crystal & symmetry & case & method & remark & result & observed \\
\hline
Ba$_{3}$La$_{2}$O$_{9}$Y$_{2}$ & R3, rhombohedral & - & r2SCAN meta-GGA & - & enthalpy of formation -3.39 eV atom⁻¹ & - \\
Zr3Cu4Si2 & P-62m & - & HISS & - & mean atomic volume 15.4 A^3/atom & volume 15.55 Å³/atom (diffraction) \\
AlBNP & Pmc21 & - & PET-OMAD-S (machine-learned potential) & without LO-TO splitting & highest-frequency Γ mode without LO–TO splitting 857 cm^-1 & - \\
Al$_{4}$LaY & F$\bar{4}$3m, cubic & - & DFT (PBEsol) & - & density of electronic states g(E) within roughly 0.2 eV on either side of the Fermi level 0.673 states/eV per atom & - \\
BrSbSe & P3m1, trigonal & - & PBE0 & - & calculated lowest direct bandgap 1.868 eV & - \\
HgS$_{6}$Zn$_{5}$ & P3m1, trigonal & - & PET-MAD-S 1.6+D3(BJ) (machine-learned potential) & - & polycrystalline shear modulus in the Voigt-Reuss-Hill approximation 28.30 GPa; VRH Young's modulus 75.27 GPa; second-order elastic constant C$_{11}$ 110.8 GPa; second-order elastic constant C$_{12}$ 56.66 GPa; second-order elastic constant C$_{13}$ 47.22 GPa; second-order elastic constant C$_{33}$ 140.9 GPa & - \\
AuInSc$_{2}$ & P4/mmm, tetragonal & at 2 GPa & DFT-LDA & - & lowest zone-center optical phonon frequency (negative if imaginary) 83.13 cm^-1 & - \\
Al$_{3}$As$_{2}$Sb & Imm2, orthorhombic & - & PET-OMat-S (machine-learned potential) & - & polycrystalline shear modulus in the Voigt-Reuss-Hill approximation 35.60 GPa; VRH Young's modulus 89.24 GPa; ν$_{H}$ 0.253; empirically predicted hardness H$_{V}$ 5.376 GPa; polycrystalline longitudinal elastic wave velocity v$_{l}$ 5.318 km s⁻¹; speed of sound (shear waves, polycrystal) 3.057 km s⁻¹ & - \\